Crystal & Symmetry & System & experiment & Theory & Remark & Result \\
\hline
Mo4Se3 & R-3m & on the lattice of Bi4Se3 & - & r2SCAN+rVV10 & - & magnetic moment 0.86 μB/atom \\
Na$_3$Ag$_3$Sb$_2$ & R-3m & - & - & r2SCAN & - & lowest optical phonon at the zone centre (negative if imaginary) 42.69 cm⁻¹ \\
CaIn$_2$O$_4$ & Fd-3m & -3.6% biaxial strain in the (001) plane & - & PBEsol & - & lowest optical phonon at the zone centre (negative if imaginary) 82.40 cm⁻¹ \\
Fe$_4$PdPt$_3$ & I4/mmm & - & - & PET-OMat-S (machine-learned potential) & without LO-TO splitting & highest zone-center phonon 242 cm-1 \\
Ga$_3$AlAs$_3$N & R3m & - & - & PBEsol & - & formation energy -0.22 eV/atom \\
Zr$_6$Ta$_3$IrRh$_2$ & Cmmm & - & - & PBEsol+DMFT & - & largest lasting moment of a d shell in the paramagnet 0.054 μB; largest instantaneous moment of a d shell 1.217 μB; mass enhancement of the quasiparticles 1.014 \\
YMgLa$_2$ & Fm-3m & on the lattice of CaMgLa2 & - & HSE06 & - & density of states within about 0.2 eV of the Fermi level 1.046 states/eV per atom; mean Fermi velocity 3.638 10⁵ m/s \\
CuAl & Pm-3m & +2.4% biaxial strain in the (001) plane & unstrained CuAl (η, C2/m): density 5.31 g/cm³ & r2SCAN & - & density 5.817 g/cm³; mean distance to the nearest neighbour 2.563 Å; shortest distance from Cu to its first shell of neighbours 2.563 Å; longest distance from Cu to its first shell of neighbours 2.563 Å; strain normal to the (001) plane -4.666 % \\
Fe$_2$Zn$_3$ & P-3m1 & - & - & PBEsol & without LO-TO splitting & highest zone-center phonon 302 cm-1 \\
ordered Ba$_{0.5}$Sr$_{0.5}$CaOTe & P3m1 & +3.6% biaxial strain in the (0001) plane & - & r2SCAN & - & strain normal to the (0001) plane -3.773 % \\
ordered LiBa$_{0.5}$Sr$_{0.5}$Sb & P-4m2 & - & - & PBEsol & doubtful: the cell is unstable against strain in DFT & elastic constant C11 32.28 GPa; elastic constant C12 30.88 GPa; elastic constant C13 17.09 GPa; elastic constant C33 46.08 GPa; elastic constant C44 -22.14 GPa \\
GaAlAs2 & Pmn21 & - & - & r2SCAN & - & computed band gap 1.46 eV \\
antifluorite Mg$_2$Sn & Fm-3m & - & Debye temperature 340 K (from elastic constants, from measured elastic constants) & PBEsol & - & Poisson's ratio (Hill average) 0.231; longitudinal speed of sound in a polycrystal 4.784 km/s; transverse speed of sound in a polycrystal 2.829 km/s; elastic Debye temperature 316.8 K \\
Mg$_3$AlGaO$_6$ & R3m & - & - & r2SCAN & - & computed band gap 3.78 eV \\
Gd3GaO & Pm-3m & - & - & r2SCAN & not the ground state & magnetic moment 4.48 μB/atom \\
Zr$_3$NiPdCuAl$_3$ & P-6 & - & - & vdW-DF2 & - & volume 17.8 Å³/atom \\
BaIr$_2$BP & I4mm & - & - & PBEsol & - & lowest optical phonon at the zone centre (negative if imaginary) 81.73 cm⁻¹; resistivity from phonons at 300 K (in the basal plane) 32.13 μΩ cm; resistivity from phonons at 300 K (along c) 24.92 μΩ cm; electron-phonon coupling constant λ 0.218; electrons' mean free path at 300 K 10.87 nm \\
In3GaTeS3 & Pm & - & - & r2SCAN & - & mean distance from S to its 3 nearest neighbours 2.502 Å \\
CdZn$_5$S$_4$Se$_2$ & P3m1 & - & - & Stillinger-Weber (force field) & - & volume 21.6 Å³/atom \\
BaSc$_2$Ag$_3$ & P4/mmm & - & - & mBEEF & - & volume 23.8 Å³/atom \\
TaW$_2$MoP$_4$ & P3m1 & - & - & SCAN & - & density of states within about 0.2 eV of the Fermi level 0.409 states/eV per atom \\
Al$_3$PAsSb & C222 & - & - & rev-vdW-DF2 & doubtful: it includes the strain energy of another functional's geometry & formation energy -0.39 eV/atom \\
MnGeN$_2$ & P6$_3$/mmc & - & - & PBEsol & - & volume 10.4 Å³/atom \\
L12 TiPt$_3$ & - & at 12 GPa & - & PBEsol & without LO-TO splitting & highest zone-center phonon 204 cm-1 \\
Cs2Li2SSe & P4mm & - & - & PBEsol & - & formation energy -1.22 eV/atom \\
NbNiSn & F-43m & - & - & LDA & without LO-TO splitting & highest zone-center phonon 228 cm-1 \\
Ti$_5$Al$_2$ & C2/m & - & - & PBEsol & - & elastic Debye temperature 498.0 K \\
BaIn$_2$ & P6/mmm & - & - & LDA & - & bulk modulus 36 GPa \\
ScPd2Cu & P4/mmm & - & - & PBEsol & - & resistivity times mean free path, ρλ (mean over directions) 44.87 10⁻¹⁶ Ω m²; resistivity times mean free path, ρλ (in the basal plane) 49.31 10⁻¹⁶ Ω m²; resistivity times mean free path, ρλ (along c) 38.03 10⁻¹⁶ Ω m²; Poisson's ratio (Hill average) 0.321; longitudinal speed of sound in a polycrystal 5.167 km/s; transverse speed of sound in a polycrystal 2.655 km/s \\
CsNa$_2$LaI$_6$ & R3 & - & - & PET-OMat-S (machine-learned potential) & - & volume 47.5 Å³/atom \\
Hg$_6$S$_5$Se & P31m & on the lattice of Cd6S5Se & - & HSE06 & - & computed smallest direct gap 0.428 eV \\
NaLuP$_2$O$_6$ & R3 & - & - & WC & - & formation energy -2.28 eV/atom \\